First-principles data

Within B3LYP, CsCl-type AlRu is found to have a K0 of 206 GPa. In experiments on it, the bulk modulus is 208 GPa.

cubic EuO3Ti was studied in vdW-DF2, where its K0 equals 165 GPa. Experimentally, it has a bulk modulus of 180.9 GPa (cubic perovskite, powder, 300 K, high-pressure x-ray diffraction).

YCrO4 (I41/amd) was studied in HSE, where its K0 equals 134 GPa. Measurements on it find a bulk modulus of 136 GPa (zircon, powder, 300 K, high-pressure XRD).

Within GGA-PBEsol, hexagonal B2Hf is found to have a K0 of 262 GPa. When it is measured, the bulk modulus is 282 GPa (powder, radial X-ray diffraction under pressure).

rhombohedral Bi2Se3 (R-3m, rhombohedral) was studied in BEEF-vdW, where its K0 equals 18 GPa. In experiments on it, the bulk modulus is 32.9 GPa (powder, equation-of-state fit).

sursassite (Al3H3Mn2O14Si3) was studied in vdW-DF-cx, where its K0 equals 139 GPa.

eitelite C2MgNa2O6 was studied in r2SCAN, Reuss's bound, as under hydrostatic pressure, where its K0 equals 76 GPa. Measurements on it find a bulk modulus of 71.1 GPa (single crystal, synchrotron single-crystal XRD in a diamond-anvil cell to 13.7 GPa).

cubic Eu (Im-3m, cubic) was studied in optB86b-vdW, where its K0 equals 17 GPa. Measurements on Eu (bcc, Im-3m) find a bulk modulus of 8.3 GPa (300 K).

Within rVV10, orthorhombic O5PRbTi (Pna2_1, orthorhombic) is found to have a K0 of 84 GPa.

Within RPA, TlSe-type InSe2Tl (geometry from r2SCAN plus rVV10 nonlocal correlation) is found to have a K0 of 30 GPa.

rutile O2Ti was studied in optB88-vdW, where its K0 equals 219 GPa. In the lab, O2Ti (P42/mnm) shows a bulk modulus of 216 GPa (rutile, 298 K).

Within r2SCAN+D4, alpha-CaF2 is found to have a K0 of 91 GPa. In experiments on it, the bulk modulus is 81 GPa (fluorite, isothermal, zero pressure).

Within revPBE+D3, Re2P (Pnma) is found to have a K0 of 333 GPa. When it is measured, the bulk modulus is 304 GPa (powder).

Within GGA-PBE, rock-salt YSb (Fm-3m) is found to have a K0 of 60 GPa. As measured, YSb (Fm-3m) has a bulk modulus of 66 GPa (NaCl type).

cubic BN was studied in r2SCAN, Reuss's bound at 300 K, where its K0 equals 378 GPa. Experimentally, BN (F-43m) has a bulk modulus of 381 GPa (zincblende, single crystal, Brillouin scattering).

triclinic CuO4W was studied in revTPSS, Reuss's bound, as under hydrostatic pressure, where its K0 equals 70 GPa. Experimentally, it has a bulk modulus of 139 GPa.

TeZn was studied in r2SCAN0, where its K0 equals 52 GPa. Measurements on TeZn (F-43m) find a bulk modulus of 51 GPa (cubic ZnS type, mean cation polyhedral modulus, equals crystal's by symmetry).

Within r2SCAN+D4, Nb is found to have a K0 of 178 GPa. In experiments on it, the bulk modulus is 170.2 GPa (298 K, isothermal).

Within rev-vdW-DF2, mullite-type AlBO4Pb is found to have a K0 of 83 GPa.

bismuthinite (Bi2S3) was studied in revPBE+D3, where its K0 equals 48 GPa. Experiment gives it a bulk modulus of 36.6 GPa.

Within AM05, rock-salt YbS (Fm-3m) is found to have a K0 of 69 GPa. In experiments on it, the bulk modulus is 72 GPa (298 K).

Within GGA-PBEsol, tetragonal HgIn2Te4 (I-42m, tetragonal) is found to have a K0 of 28 GPa. Experiment gives HgIn2Te4 (I-42m) a bulk modulus of 29.9 GPa (defect stannite, single crystal, 77 K, ultrasonic).

Within MS2, CdTe is found to have a K0 of 40 GPa. As measured, CdTe (F-43m) has a bulk modulus of 42 GPa (zincblende, powder, high-pressure XRD).

inyoite (CaB3O3(OH)5·4H2O) was studied in GGA-PBEsol, where its K0 equals 36 GPa.